Compound  Space group  Functional  Remark  ΔH_f [eV per atom]  measured
CsRbAu2  P4/mmm  GGA-PBE  -  -0.30  -
HfTiO4  P-4m2  revTPSS  doubtful: it includes the strain energy of another functional's geometry  -3.17  HfTiO4 (orthorhombic alpha-PbO2 type, disordered, Pbcn): formation enthalpy -2034 kJ/mol (powder, 298 K, oxide-melt solution calorimetry with tabulated oxide enthalpies)
rhombohedral BrNNaTi  R3m  revPBE  -  -1.12  -
orthorhombic Al3CdPd2  Fmm2  PET-OMat-S (machine-learned potential)  -  -0.45  -